Q: What does WC give for Mg2AgZn2Hg (C2/m) (+0.75% biaxial strain in the (001) plane)?
A: The electronic DOS in a window of about ±0.2 eV centered on the Fermi energy is 0.269 states/eV per atom.

Task: estimate the evGW0@PBEsol result for GaAl₃N₄ (Amm2, no. 38) (ε_[100] = +1%, uniaxial).
Answer: theoretical energy gap 4.62 eV
In the lab, GaAl3N4 (alloy, P63mc) shows a band gap of 5.2 eV (film, doped, 295 K, photoluminescence).

Task: estimate the LDA result for NbWTe4 (P2/m).
Answer: electronic DOS in a window of about ±0.2 eV centered on the Fermi energy 0.596 states/eV per atom

Task: estimate the LDA result for CdSc₂S₄ (P-42m, no. 111) (cell parameters taken from CdAl₂S₄).
Answer: theoretical minimum direct band gap 2.156 eV
Experimentally, unstrained CdSc2S4 (spinel, Fd-3m) has an optical gap of 2.3 eV (optical absorption).

Task: estimate the r²SCAN result for In2Ga3As2Sb3 (R3m) (+0.5% biaxial strain in the (10-10) plane).
Answer: E_strain 0.381 meV atom⁻¹ and mean in-plane stress σ∥ (positive = tensile) 0.479 GPa

Q: What does GGA-PBEsol give for CaAg₂GaS₄ (I-42m, no. 121)?
A: The electronic DOS in a window of about ±0.2 eV centered on the Fermi energy is 0.285 states/eV per atom, the Hill-averaged shear modulus GH is 19.82 GPa, the Hill Young's modulus EH is 53.73 GPa, the elastic constant C11 is 123.2 GPa, the elastic constant C12 is 68.13 GPa and the elastic constant C13 is 31.15 GPa.

Task: estimate the r²SCAN result for PtAu2Zn3 (P4/mmm).
Answer: mean atomic volume 15.1 Å³ per atom

Task: estimate the r2SCAN+rVV10 result for Pd₄PtAg₄ (I4/mmm, no. 139) (ε_[001] = +2%, uniaxial).
Answer: electronic DOS in a window of about ±0.2 eV centered on the Fermi energy 0.469 states/eV per atom, E_strain 1.455 meV atom⁻¹ and σ (uniaxial, tension positive) 1.596 GPa